When VFe$_{4}$AlSi$_{2}$ (R$\bar{3}$m) is calculated with HSE06, the calculated band gap E$_{g}$ is 1.4 eV. We ran PBEsol on the (101) surface plane of Y$_{5}$Ru$_{4}$Ni (P4/mmm) (6.6 Å slab) and found that its calculated band gap E$_{g}$ is 0.0 eV. When the (111) surface of WO2 (Fm-3m) (14.1 Å film) is calculated with r2SCAN, the calculated band gap E$_{g}$ is 0.0 eV. We ran HSE06 on Pb2GeTeSe2 (C2/m) and found that its calculated band gap E$_{g}$ is 0.4 eV. We ran HSE06 on a slab cut parallel to the (100) plane of CoSn$_{2}$ (cobalt distannide) (t ≈ 13 Å, outermost Sn atoms replaced with Sc) and found that its calculated band gap E$_{g}$ is 0.0 eV. When the (100) surface plane of Na$_{3}$CrO$_{4}$ (I$\bar{4}$2m) (7.5 Å slab) is calculated with HSE06, the calculated band gap E$_{g}$ is 0.2 eV. We ran PBEsol on the (010) surface plane of Y$_{4}$N$_{2}$S$_{2}$Se (C2/m) (7.6 Å slab) and found that its calculated band gap E$_{g}$ is 1.6 eV. When In$_{3}$Ga$_{2}$P$_{5}$ (I$\bar{4}$m2) is calculated with r2SCAN, the calculated band gap E$_{g}$ is 1.3 eV. When FeCoNi3 (R3m) is calculated with PBEsol+DMFT, the calculated band gap E$_{g}$ is 0.0 eV. We ran HSE06 on a slab cut parallel to the (001) plane of Ba$_{2}$CuP$_{2}$O$_{8}$ (t ≈ 13 Å, outermost O atoms replaced with Se) (remark: doubtful: the gap is so narrow that the bands may be crossed or inverted) and found that its calculated band gap E$_{g}$ is 0.1 eV. We ran HSE12s on V$_{2}$Sn$_{2}$S$_{3}$Se$_{5}$ (Cm) and found that its calculated band gap E$_{g}$ is 0.0 eV. When ZrTe$_{2}$ (zirconium ditelluride) (C2/m) is calculated with HISS, the calculated band gap E$_{g}$ is 0.0 eV. We ran GW (G0W0@HSE06) on YScRh$_{2}$Te$_{2}$ (P$\bar{4}$m2) and found that its calculated band gap E$_{g}$ is 0.8 eV. We ran PBEsol on the (100) surface of GaAl4PSb4 (Imm2) (8.5 Å film) and found that its calculated band gap E$_{g}$ is 0.8 eV. When the (100) surface plane of CaPt$_{2}$GaSn (P4/nmm) (8.5 Å slab) is calculated with r2SCAN, the calculated band gap E$_{g}$ is 0.0 eV. We ran LDA on the (110) surface of YMoN3 (P21/m) (11.9 Å film) and found that its calculated band gap E$_{g}$ is 1.3 eV. When Ru$_{2}$PdNiGe$_{4}$ (Pm) is calculated with HSE12, the calculated band gap E$_{g}$ is 0.0 eV. We ran HSE06 on the (110) surface plane of Y$_{4}$IrAg$_{3}$ (P4/mmm) (4.9 Å slab) and found that its calculated band gap E$_{g}$ is 0.0 eV. We ran HSE06 on CaPb$_{3}$Mo$_{2}$O$_{10}$ (Pmm2) and found that its calculated band gap E$_{g}$ is 3.1 eV. We ran LDA on a 2D form of La2SeSTe4 (Amm2) (1-layer) and found that its calculated band gap E$_{g}$ is 0.0 eV. We ran HSE06 on MgZr$_{3}$Pt$_{2}$PdIn$_{2}$ (Amm2) and found that its calculated band gap E$_{g}$ is 0.0 eV. When Mg$_{2}$Sc$_{2}$Ir$_{4}$B (I4/mmm) is calculated with HSE06, the calculated band gap E$_{g}$ is 0.0 eV. We ran N12-SX on the (11$\bar{2}$0) surface plane of InAl$_{3}$P$_{2}$Sb$_{2}$ (R3m) (6.3 Å slab) and found that its calculated band gap E$_{g}$ is 0.7 eV. When a (100) film of Tl2HSBr (about 12 Å thick (on the ordered crystal's own axes), with In for the outermost Tl) is calculated with PBEsol, the calculated band gap E$_{g}$ is 1.6 eV. We ran HSE06 on the (110) surface plane of Rh$_{2}$CuAl (Fm$\bar{3}$m) (4.2 Å slab) and found that its calculated band gap E$_{g}$ is 0.0 eV. We ran HSE06 on the (100) surface plane of BaMg$_{2}$AgSi (I4mm) (9.1 Å slab) and found that its calculated band gap E$_{g}$ is 0.0 eV. We ran evGW0@r2SCAN on Al$_{2}$SbP (P$\bar{4}$m2) and found that its calculated band gap E$_{g}$ is 1.4 eV. We ran LDA on Tm$_{2}$Au$_{2}$In (P4/mbm) and found that its calculated band gap E$_{g}$ is 0.0 eV. We ran PBEsol on the (101) surface of Ag2HgI4 (I-42m) (17.0 Å film) and found that its calculated band gap E$_{g}$ is 1.4 eV. Experiment gives Ag2HgI4 (I-4) a band gap of 2.45 eV (nanostructure, diffuse reflectance). We ran HISS on a slab cut parallel to the (110) plane of SrCaMgP$_{2}$ (slab thickness of about 8 Å, indexed in the ordered cell, Ca atoms nearest the surface replaced with Ba) and found that its calculated band gap E$_{g}$ is 1.4 eV. When the (100) surface of AcZnAsO (P4/nmm) (8.3 Å film) is calculated with TASK, the calculated band gap E$_{g}$ is 1.9 eV. We ran HSE12s on the (100) surface of SrCu2As2 (P4/nmm) (10.6 Å film) and found that its calculated band gap E$_{g}$ is 0.0 eV. In experiments on bulk SrCu2As2 (I4/mmm), the band gap is 0 eV (metallic, no gap).